Calculated properties

1. MgGeO3 (space group R32): HSEsol calculated band gap 4.4 eV; vs experiment: MgGeO3 (Pbca): optical gap = 5.68 eV (polycrystal, 295 K, diffuse reflectance)
2. CaBe2Ge2 (space group P4/nmm), (100) surface, 12.1 Å film: DFT (LDA) calculated band gap 0.0 eV
3. TaV (space group P21/m), (100) surface, 11.0 Å film: RPBE calculated band gap 0.0 eV
4. IrGa₃ (space group P4₂/mnm, No. 136), (100) surface, 9.7 Å slab: DFT-r2SCAN calculated band gap 0.0 eV
5. Mg₂SiGeO₆ (space group R3, No. 146): HSE06@PBE calculated band gap 5.2 eV
6. thortveitite-type scandium disilicate: WC calculated band gap 4.4 eV
7. Bi₂Te₂Se, sheet: DFT-PBE calculated band gap 1.0 eV
8. TiSnO₄ (space group Cmmm, No. 65), (010) surface, 13.3 Å slab: DFT-HSE06 calculated band gap 3.5 eV